Computed values

Experimentally, BaHfN2 (P4/nmm) has a band gap of 2.17 eV (polycrystal, optical absorption edge). We ran DD-RSH-CAM on BaHfN2 (space group P4/nmm) and found that its computed energy gap is 2.49 eV.
When Cs2LiCrH6 (space group P-3m1) (spins ferromagnetic) is calculated with DFT-LDA, the computed energy gap is 1.86 eV.